Calculated properties

At the r2SCANh level, La2ZnO4 [Pnma] shows a calculated minimum direct band gap of 4.13 eV, a calculated E_gap with SO coupling of 4.09 eV, a D_calc of 5.62 g/cm³ and a ΔE vs. competing phases of 40 meV/atom.

At the HSE06 level, osarsite (OsAsS) [No. 14] shows a calculated minimum direct band gap of 2.17 eV.

According to HSE06, MgSnP2 [No. 122] has a calculated minimum direct band gap of 2.10 eV.

At the HSEsol level, CaGe3Se4 [No. 6] shows a calculated minimum direct band gap of 0.82 eV and a D_calc of 5.06 g/cm³.

At the HSE06 level, Cs2CdSnTe4 [No. 82] shows a calculated minimum direct band gap of 1.80 eV.

At the r2SCAN+rVV10 level, LaCuO3 [R-3c] shows a calculated minimum direct band gap of 0.91 eV.

At the HSE06 level, monoclinic perovskite BiMnO3 [No. 15] shows a calculated minimum direct band gap of 0.43 eV. When BiMnO3 (C2/c) is measured, the band gap is 0.9 eV (monoclinic distorted perovskite, powder, soft X-ray emission and absorption).

According to HSE06, ZnB2C8N8 [No. 164] has a calculated minimum direct band gap of 7.50 eV.

At the HSE06 level, monoclinic GaAlO3 shows a calculated minimum direct band gap of 5.55 eV. In experiments on GaAlO3 (alloy, R-3c), the band gap is 6.45 eV (film, XPS energy-loss onset).

According to HSE06, Cu2MgSiSe4 [Pmn21] has a calculated minimum direct band gap of 2.11 eV.

At the HSE06 level, Li5TaO5 [No. 12] shows a calculated minimum direct band gap of 5.51 eV.

At the HSE06 level, ErAgTe2 [No. 156] (remark: 4f levels left out) shows a calculated minimum direct band gap of 2.48 eV.

According to HSE06, LiYSe2 [R-3m] has a calculated minimum direct band gap of 3.65 eV.

According to PBE0, Cu3V2O8 [No. 2] has a calculated minimum direct band gap of 4.26 eV, a D_calc of 4.24 g/cm³ and a ΔE vs. competing phases of 6 meV/atom. As measured, it has a density of 4.5 g/cm³ (mcbirneyite, calculated from X-ray cell).

At the HSE06 level, Zn3Mn9O16 [No. 115] shows a calculated minimum direct band gap of 2.81 eV.

According to HSE06, CH2ON4 [No. 92] has a calculated minimum direct band gap of 5.94 eV.

At the r²SCAN level, Ba5As2O2 [No. 123] shows a calculated minimum direct band gap of 0.75 eV.

According to HSE06, zinc-blende GaAs [F-43m] has a calculated minimum direct band gap of 1.34 eV and a calculated E_gap with SO coupling of 1.22 eV. In experiments on it, the band gap is 1.4 eV (cubic, 298 K) and the band gap is 1.42 eV (sphalerite, 298 K).

According to HSE06, BaSiO3 [P212121] has a calculated minimum direct band gap of 6.50 eV.

According to HSE06, CaLaMgTaO6 [No. 4] has a calculated minimum direct band gap of 6.07 eV, a D_calc of 6.47 g/cm³ and a ΔE vs. competing phases of -21 meV/atom.

According to HSE06, Cu2In2Se3S [No. 5] has a calculated minimum direct band gap of 0.91 eV. Experiment gives CuInSe1.5S0.5 (alloy, I-42d) a band gap of 1.1 eV (film, 295 K, optical transmission).

According to HSE06, CaCdZn2O4 [No. 121] has a calculated minimum direct band gap of 2.69 eV.

According to HSE06, Ag2GeTe2Se [No. 36] has a calculated minimum direct band gap of 0.69 eV.

According to r²SCAN, SnGe2Si [P-4m2] has a calculated minimum direct band gap of 0.36 eV.